Simulation summary

crystal & symmetry & experiment & theory & length of lattice vector a [Å] & theoretical density [g/cm³] & ⟨d_NN⟩ [Å] & average distance between Y and its 8 nearest neighbours [Å] \\
\hline
YCu & Pm-3m & a = 3.477 Å (300 K) & DFT (PBEsol) & 3.424 & 6.304 & 2.966 & 2.966 \\